Relaxed structures from a DFT study of Be on C's site in C (Fd-3m)

They can include metastable forms and reference structures, such as a clean host or a free molecule. Learned potentials proposed many of the starting structures, and made any amorphous part.

A periodic cell (BeC127, net moment 2 μB), relaxed in r2SCAN with forces of up to 0.32 eV/Å left:
128
Lattice="7.1195 -7.1195 0 7.1195 0 7.1195 0 -7.1195 7.1195" pbc="T T T"
C 4.886 -3.994 1.336
C 3.122 -2.235 1.336
C 6.596 -5.705 1.416
C 1.385 -0.527 1.421
C 7.575 -8.472 2.243
C 5.785 -6.671 2.23
C 4.005 -4.895 2.223
C 2.224 -3.118 2.226
C 6.678 -7.566 3.119
C 4.886 -5.783 3.125
C 8.454 -5.787 3.118
C 3.115 -4.005 3.113
C 6.671 -3.994 3.125
C 1.331 -2.24 3.13
C 4.894 -2.223 3.113
C 3.123 -0.445 3.126
C 7.564 -10.234 4.004
C 5.783 -8.453 4.006
C 9.344 -8.456 4.008
C 4.005 -6.674 4.003
C 7.563 -6.675 4.006
C 2.224 -4.892 4
C 5.784 -4.894 4.006
C 4.005 -3.114 4.004
C 6.674 -9.343 4.895
C 4.893 -7.564 4.896
C 8.454 -7.564 4.896
C 3.123 -5.783 4.881
C 6.674 -5.785 4.897
C 10.235 -5.784 4.895
C 1.331 -3.989 4.878
C 4.894 -4.005 4.895
C 8.455 -4.005 4.895
C 3.115 -2.224 4.895
C 6.671 -2.235 4.883
C 4.886 -0.445 4.883
C 7.575 -11.995 5.765
C 5.783 -10.232 5.784
C 9.343 -10.231 5.782
C 3.999 -8.451 5.787
C 7.563 -8.453 5.785
C 11.125 -8.453 5.784
C 2.227 -6.662 5.772
C 5.782 -6.674 5.785
C 9.344 -6.674 5.784
C 4.003 -4.894 5.782
C 7.563 -4.895 5.785
C 5.785 -3.116 5.784
C 1.385 -5.701 6.587
C 6.596 -0.523 6.592
C 6.678 -11.12 6.671
C 4.893 -9.342 6.674
C 8.455 -9.342 6.673
C 3.106 -7.559 6.677
C 6.673 -7.564 6.674
C 10.234 -7.564 6.674
C 4.892 -5.784 6.674
C 8.454 -5.785 6.674
C 12.016 -5.786 6.675
C 3.122 -3.994 6.672
C 6.674 -4.006 6.675
C 10.235 -4.005 6.674
C 4.886 -2.235 6.672
C 8.454 -2.227 6.676
Be 7.619 -13.793 7.564
C 5.786 -12.01 7.565
C 9.346 -12.004 7.553
C 4.005 -10.235 7.563
C 7.563 -10.233 7.563
C 11.124 -10.232 7.564
C 2.226 -8.463 7.574
C 5.782 -8.453 7.564
C 9.344 -8.453 7.563
C 12.905 -8.458 7.561
C 3.999 -6.674 7.564
C 7.563 -6.674 7.564
C 11.127 -6.674 7.564
C 5.782 -4.895 7.564
C 9.344 -4.895 7.564
C 7.563 -3.115 7.564
C 3.107 -5.788 8.45
C 8.454 -11.121 8.451
C 6.674 -9.342 8.452
C 10.235 -9.343 8.453
C 4.892 -7.564 8.453
C 8.454 -7.564 8.453
C 12.016 -7.562 8.452
C 6.673 -5.784 8.453
C 10.235 -5.785 8.453
C 4.893 -4.006 8.453
C 8.454 -4.006 8.454
C 6.677 -2.228 8.456
C 7.566 -12.009 9.349
C 11.119 -12.016 9.341
C 5.784 -10.232 9.343
C 9.343 -10.233 9.342
C 12.902 -10.235 9.343
C 4.003 -8.455 9.345
C 7.563 -8.454 9.342
C 11.126 -8.452 9.342
C 5.782 -6.674 9.342
C 9.344 -6.674 9.342
C 7.563 -4.895 9.342
C 9.347 -13.805 9.354
C 10.233 -11.125 10.232
C 8.455 -9.343 10.232
C 12.015 -9.343 10.233
C 6.675 -7.563 10.231
C 10.235 -7.564 10.232
C 4.893 -5.784 10.232
C 8.454 -5.784 10.231
C 6.674 -4.005 10.232
C 11.124 -13.794 11.125
C 9.343 -12.015 11.124
C 12.902 -12.014 11.121
C 7.569 -10.234 11.123
C 11.123 -10.234 11.123
C 5.784 -8.454 11.121
C 9.343 -8.453 11.123
C 7.563 -6.673 11.121
C 12.015 -11.124 12.013
C 10.233 -9.343 12.014
C 8.454 -7.561 12.009
C 6.677 -5.782 12.008
C 12.904 -13.796 12.897
C 11.125 -12.015 12.904
C 9.343 -10.234 12.904
C 7.565 -8.459 12.897
